{"compound": "(001) As3In4RbTe2 surface", "space_group": "P-4m2", "method": "r²SCAN", "remark": "may be polar", "surface energy γ [J/m²]": 0.62}
{"compound": "Cs2RbPd3In5", "space_group": "P-6m2", "method": "r²SCAN+rVV10", "net magnetization [μB/atom]": 0.00}
{"compound": "O2Te", "space_group": "I41/a", "measured": "O2Te (alpha-O2Te (paratellurite), P41212): smallest direct gap 3.79 eV (powder, diffuse reflectance spectroscopy)", "method": "HSE06", "calculated minimum direct energy gap [eV]": 4.11}
{"compound": "BCsF16Mg6", "space_group": "C2/m", "method": "r²SCAN", "volumetric mass density [g cm⁻³]": 2.97, "decomposition energy (negative if stable) [meV/atom]": 37, "atomisation energy per atom [eV/atom]": 4.95}